Computed values

Within HSE06, the gallium tin carbide Ga4SnC4 in P63mc is found to have a theoretical energy band gap of 1.4 eV. Within HSE06, 8H-ZnS in P63mc is found to have a theoretical energy band gap of 3.5 eV. As measured, ZnS (P63mc) has a band gap of 3.83 eV (8H). Within DD-RSH-CAM with spin-orbit coupling, the cesium silver vanadium sulfide Cs2AgVS4 in Fddd is found to have a theoretical energy band gap of 3.6 eV. Within HSE06, FeSiAsO6 in P-31c is found to have a theoretical energy band gap of 3.5 eV. Rh2B in Pnma was studied in r2SCAN, where its theoretical energy band gap equals 0.0 eV. Within r2SCAN, YZr4Ru5 intermetallic in R-3m is found to have a theoretical energy band gap of 0.0 eV. the rubidium copper telluride RbCuTe3 in P-1 was studied in HSE06, where its theoretical energy band gap equals 0.8 eV. Within an optimally tuned hybrid with spin-orbit coupling, Ag2MgSiS4 in Pmn21 is found to have a theoretical energy band gap of 3.4 eV. the cerium zirconium oxide Ce5Zr3O16 in C222 was studied in HSE06, where its theoretical energy band gap equals 3.5 eV. Zr2TcAu intermetallic in P4/mmm was studied in r2SCAN, where its theoretical energy band gap equals 0.0 eV. Within HSE06, the rubidium samarium selenide RbSmSe2 in R-3m (remark: 4f levels left out) is found to have a theoretical energy band gap of 2.6 eV. smithite AgAsS2 was studied in HSE06, where its theoretical energy band gap equals 2.3 eV. Experiment gives it a band gap of 1.95 eV (powder, diffuse reflectance absorption edge). the silver zinc gallium selenide AgZnGaSe3 in Cm was studied in HSE06, where its theoretical energy band gap equals 1.1 eV. Within HSE06, LaBr2F in Pnma is found to have a theoretical energy band gap of 4.9 eV. Within r2SCAN+rVV10, zinc-blende SnC in F-43m is found to have a theoretical energy band gap of 1.0 eV. CuGe2As3 in Cc was studied in HSE06, where its theoretical energy band gap equals 0.1 eV. Within r2SCANh, the barium manganese chromium oxide Ba16Mn7CrO32 in C2/m is found to have a theoretical energy band gap of 1.5 eV. the technetium nickel phosphide Tc3NiP4 in Pm was studied in LDA, where its theoretical energy band gap equals 0.0 eV. Na2CuF4 in P21/c was studied in HSE06, where its theoretical energy band gap equals 5.0 eV. Ag2ZnSiTe4 in I-4 was studied in HSE06, where its theoretical energy band gap equals 1.5 eV. the silver zinc indium sulfide AgZnInS3 in Cm was studied in HSE06, where its theoretical energy band gap equals 1.5 eV. Within r2SCANh, Rb4BiIn(IO3)10 in C2 (spin-paired calculation) is found to have a theoretical energy band gap of 4.4 eV. Within r2SCAN, the lutetium vanadium oxide Lu2V2O7 in C2/m is found to have a theoretical energy band gap of 0.5 eV. Within HSE06, Ca4IrO6 in R-3c is found to have a theoretical energy band gap of 1.4 eV.